First-principles data

calcium arsenide CaAs2 (Pnma) | r²SCAN | modulus of elasticity in shear 32.5 GPa | Young's modulus of elasticity 80.0 GPa | Poisson's coefficient ν 0.23 | calculated density 4.54 g/cm³ | bulk modulus B 48.4 GPa | A^U 0.20
Sc4CoNi2Zn (R-3m) | r²SCAN | modulus of elasticity in shear 53.5 GPa | Young's modulus of elasticity 136 GPa | Poisson's coefficient ν 0.27 | calculated density 5.35 g/cm³ | bulk modulus B 99.2 GPa | A^U 0.03
calcium copper aluminum germanide Ca3CuAl3Ge2 (P-62m) | r²SCAN | modulus of elasticity in shear 53.5 GPa | Young's modulus of elasticity 126 GPa | Poisson's coefficient ν 0.18 | calculated density 3.74 g/cm³ | bulk modulus B 65.0 GPa | A^U 0.18
Ca-Ni-Pd compound Ca3Ni2Pd7 (R-3m) | r²SCAN | modulus of elasticity in shear 42.6 GPa | Young's modulus of elasticity 113 GPa | Poisson's coefficient ν 0.33 | calculated density 7.73 g/cm³ | bulk modulus B 111 GPa | A^U 0.53
Ca2Pd2Ge (Fdd2) | r²SCAN | modulus of elasticity in shear 26.1 GPa | Young's modulus of elasticity 69.0 GPa | Poisson's coefficient ν 0.32 | calculated density 5.67 g/cm³ | bulk modulus B 65.5 GPa | A^U 0.29
vanadomalayaite (CaO5SiV) | r2SCAN+U | modulus of elasticity in shear 73.8 GPa | Young's modulus of elasticity 189 GPa | Poisson's coefficient ν 0.28 | calculated density 3.68 g/cm³ | bulk modulus B 137 GPa | A^U 1.6
Rb2AgIrCl6 (Fm-3m) | r2SCAN+rVV10 | modulus of elasticity in shear 16.0 GPa | Young's modulus of elasticity 42.5 GPa | Poisson's coefficient ν 0.33 | calculated density 4.54 g/cm³ | bulk modulus B 40.6 GPa | A^U 0.39
FNbO3Zn (C2/m) | r²SCAN | modulus of elasticity in shear 31.6 GPa | Young's modulus of elasticity 87.9 GPa | Poisson's coefficient ν 0.39 | calculated density 4.66 g/cm³ | bulk modulus B 134 GPa | A^U 3.8
yttrium aluminum silicide Y3Al3Si (Imm2) | r²SCAN | modulus of elasticity in shear 49.4 GPa | Young's modulus of elasticity 121 GPa | Poisson's coefficient ν 0.22 | calculated density 3.85 g/cm³ | bulk modulus B 70.4 GPa | A^U 0.68
Y-Ti-Co compound YTi2Co2 (I4/mmm) | r²SCAN | modulus of elasticity in shear 40.3 GPa | Young's modulus of elasticity 110 GPa | Poisson's coefficient ν 0.36 | calculated density 6.00 g/cm³ | bulk modulus B 129 GPa | A^U 0.66
magnesium antimonide Mg7Sb (Fm-3m) | r²SCAN | modulus of elasticity in shear 22.9 GPa | Young's modulus of elasticity 58.5 GPa | Poisson's coefficient ν 0.28 | calculated density 2.68 g/cm³ | bulk modulus B 43.5 GPa | A^U 0.03
Ta-Ru compound TaRu3 (R-3m) | r²SCAN | modulus of elasticity in shear 113 GPa | Young's modulus of elasticity 302 GPa | Poisson's coefficient ν 0.33 | calculated density 13.8 g/cm³ | bulk modulus B 297 GPa | A^U 0.29
Ti-Zn-Sn compound TiZnSn (Cmmm) | r²SCAN | modulus of elasticity in shear 49.5 GPa | Young's modulus of elasticity 128 GPa | Poisson's coefficient ν 0.29 | calculated density 7.30 g/cm³ | bulk modulus B 99.4 GPa | A^U 0.35
As4Cu4La3O2 (I4/mmm) | r²SCAN | modulus of elasticity in shear 42.1 GPa | Young's modulus of elasticity 109 GPa | Poisson's coefficient ν 0.29 | calculated density 7.05 g/cm³ | bulk modulus B 87.3 GPa | A^U 0.44
Ga2SeTe2 (Cc) | r2SCAN+rVV10 | modulus of elasticity in shear 20.1 GPa | Young's modulus of elasticity 49.3 GPa | Poisson's coefficient ν 0.23 | calculated density 5.33 g/cm³ | bulk modulus B 29.8 GPa | A^U 0.42; vs experiment: Ga2SeTe2 (defect zincblende, semi-periodic 2D vacancy structures, F-43m): bulk modulus = 40.5 GPa (powder, 300 K, high-pressure X-ray diffraction in diamond anvil cell)
Ag2ZnI4 (silver tetraiodozincate) (Pmn2_1) | r2SCAN+rVV10 | modulus of elasticity in shear 6.2 GPa | Young's modulus of elasticity 16.8 GPa | Poisson's coefficient ν 0.35 | calculated density 5.38 g/cm³ | bulk modulus B 18.1 GPa | A^U 0.56
thallium tin fluoride TlSnF7 (P2_1/c) | r²SCAN | modulus of elasticity in shear 32.2 GPa | Young's modulus of elasticity 79.7 GPa | Poisson's coefficient ν 0.24 | calculated density 6.01 g/cm³ | bulk modulus B 47.2 GPa | A^U 1.6
Sc4SeS3 (Cmmm) | r²SCAN | modulus of elasticity in shear 55.0 GPa | Young's modulus of elasticity 140 GPa | Poisson's coefficient ν 0.27 | calculated density 4.01 g/cm³ | bulk modulus B 100 GPa | A^U 1.3
BaFNSr (R3m) | r²SCAN | modulus of elasticity in shear 19.4 GPa | Young's modulus of elasticity 51.6 GPa | Poisson's coefficient ν 0.33 | calculated density 5.18 g/cm³ | bulk modulus B 50.6 GPa | A^U 4.0
La-Y-Cu compound La2YCu2 (P4/mbm) | r²SCAN | modulus of elasticity in shear 10.4 GPa | Young's modulus of elasticity 29.1 GPa | Poisson's coefficient ν 0.40 | calculated density 6.29 g/cm³ | bulk modulus B 50.4 GPa | A^U 5.1
calcium rhodium iridium arsenide Ca2Rh3IrAs4 (P-4m2) | r²SCAN | modulus of elasticity in shear 40.0 GPa | Young's modulus of elasticity 109 GPa | Poisson's coefficient ν 0.36 | calculated density 8.19 g/cm³ | bulk modulus B 133 GPa | A^U 0.25
calcium aluminum silicide Ca3Al4Si2 (P-62m) | r²SCAN | modulus of elasticity in shear 40.0 GPa | Young's modulus of elasticity 98.9 GPa | Poisson's coefficient ν 0.24 | calculated density 2.51 g/cm³ | bulk modulus B 62.6 GPa | A^U 0.43
Ca-Ag-Au compound Ca4Ag3Au (Pmm2) | r²SCAN | modulus of elasticity in shear 16.5 GPa | Young's modulus of elasticity 43.8 GPa | Poisson's coefficient ν 0.33 | calculated density 5.37 g/cm³ | bulk modulus B 41.1 GPa | A^U 0.57
Sr-Pt-In compound Sr3Pt4In2 (C2/m) | r²SCAN | modulus of elasticity in shear 26.5 GPa | Young's modulus of elasticity 71.0 GPa | Poisson's coefficient ν 0.34 | calculated density 9.48 g/cm³ | bulk modulus B 70.8 GPa | A^U 0.38